Calculated properties

formula; space group; case; method; remark; result; experiment
Aurivillius-phase barium bismuth tantalate; I4/mmm; -; r2SCAN; -; cell volume per atom 13.8 Å^3/atom; volume = 14.09 Å³/atom (diffraction)
monoclinic Au5In intermetallic; P2/m; -; PET-OMat-S (machine-learned potential); doubtful; lowest zone-center optical phonon frequency (negative if imaginary) 43.03 1/cm; -
cubic potassium lithium gallium fluoride K2LiGaF6; Fm-3m; -; PBEsol; doubtful; directionally averaged hole effective mass (harmonic mean) 2.690 m₀; -
monoclinic CoGePd3Si3; Pm; -; r2SCAN; -; density of states N(E) averaged over approximately EF ± 0.2 eV 0.260 states/eV per atom; -
orthorhombic GeHf2SiV2; Cmcm; -; BLYP; doubtful: it includes the strain energy of another functional's geometry; E_f -0.49 eV per atom; -
Co2Ni3Pt3Al4; Pm; at 5 GPa; PBEsol; -; magnetization M 0.14 μ_B/atom; -
trigonal Al3O2SSc9; P-3m1; -; LDA; -; density of states N(E) averaged over approximately EF ± 0.4 eV 0.705 states/eV per atom; -
B2 neptunium arsenide; -; -; mBEEF; -; E_f -0.31 eV per atom; -
Mg3HgZn4S8; P3m1; -; SevenNet-l3i5 (machine-learned potential); -; cell volume per atom 22.2 Å^3/atom; -
tetragonal lutetium chromium aluminum oxide Lu2CrAlO6; P4/mmm; -; r2SCAN; not the ground state; θD^el 586.3 K; -
C10H8Br2Cl2N2Pt; P-1; at 4 GPa; r2SCAN+D3(BJ); -; lowest zone-center optical phonon frequency (negative if imaginary) 53.94 1/cm; -
orthorhombic BrO2U; Cmcm; +2.4% strain along [100], no Poisson relaxation; B3PW91; doubtful; calculated Eg 2.54 eV; -
tetragonal palladium nickel sulfide Pd9Ni2S; P4/mmm; -; PBEsol; -; "mass per unit volume 10.97 g/cm3; mean distance to the closest neighbouring atom 2.681 Å; lattice constant a 3.798 Å; lattice constant c 11.62 Å; average nearest-neighbor distance at the 12-coordinate S site 2.745 Å"; -
Sc4FePd; P4/mmm; -; PET-OMat-S (machine-learned potential); -; "G_VRH 30.50 GPa; modulus of elasticity (Hill average) 79.52 GPa; elastic constant C11 125.9 GPa; elastic constant C12 38.95 GPa; elastic constant C13 51.78 GPa; elastic constant C33 79.49 GPa"; -
rhombohedral hafnium zirconium titanium sulfide Hf2Zr2TiS10; R3m; -; PBEsol; -; density of states N(E) averaged over approximately EF ± 0.4 eV 0.325 states/eV per atom; -
monoclinic AsRuSe; P21; -; r2SCAN-L; -; me* 0.82 m₀; -
trigonal silver gallium selenide; P3m1; -; r2SCAN; -; "mass per unit volume 6.360 g/cm3; mean distance to the closest neighbouring atom 2.578 Å; lattice constant a 3.768 Å; lattice constant c 7.127 Å; mean first-shell distance at the Se site 2.649 Å"; AgGaSe2 (chalcopyrite, I-42d): density = 5.84 g/cm³ (X-ray)
rhombohedral FeO6Sb2Sr; R3; lattice fixed to that of CaFeSb2O6; LDA+U; -; largest atomic spin magnetic moment 3.594 μ_B; -
tetragonal yttrium tantalate; P-4m2; at 10 GPa; SevenNet-0 (machine-learned potential); -; lowest zone-center optical phonon frequency (negative if imaginary) -51.83 1/cm; -
C6H14N4O6; P21/c; +4.5% biaxial strain in the (100) plane; r2SCANh; -; calculated Eg 4.35 eV; -
rhombohedral cadmium magnesium telluride Cd5Mg2Te7; R3m; under uniaxial strain of -0.8% in the [0001] direction; PBEsol; -; me* 0.08 m₀; -
orthorhombic Mo2RhNi intermetallic; Pmmn; (001) plane strained biaxially by +2.25%, remaining dimensions unchanged; r2SCAN; -; calculated Eg 0.00 eV; -
tetragonal HgZr2Mo intermetallic; P4/mmm; -; PET-OMat-S (machine-learned potential); -; "G_VRH 28.85 GPa; modulus of elasticity (Hill average) 79.17 GPa; elastic constant C11 181.6 GPa; elastic constant C12 82.51 GPa; elastic constant C13 86.16 GPa; elastic constant C33 102.2 GPa"; -
monoclinic Al5Ga3P6Sb2; Cm; -; PET-OMAD-S (machine-learned potential); -; "G_VRH 36.09 GPa; modulus of elasticity (Hill average) 92.48 GPa; isotropic Poisson ratio (VRH) 0.281; Vickers hardness (empirical model) 5.450 GPa; polycrystalline longitudinal sound velocity 5.726 km/s; polycrystalline transverse sound velocity 3.159 km/s"; -